1. Ca$_{2}$Si$_{3}$ [#71]: SOGGA average volume per atom 20.2 Å3/atom
2. In$_{2}$ZnSe$_{4}$ [#111], (001) in-plane biaxial strain of +2%: evGW0@PBEsol calculated direct gap E$_{g}$,dir 1.691 eV; vs measured: unstrained In2ZnSe4 (alloy, I-42m): smallest direct gap 1.82 eV
3. Al$_{3}$Nb$_{4}$ [#191]: TM near-Fermi-level density of states (DOS, window half-width ≈ 0.2 eV) 0.937 states/eV per atom
4. In2BiSbS2 [Cm], -3% uniaxial strain along [010], other dimensions held: SevenNet-0+D3(BJ) (machine-learned potential) energy relative to the unstrained structure 2.466 meV per atom, σ (uniaxial, tension positive) -1.034 GPa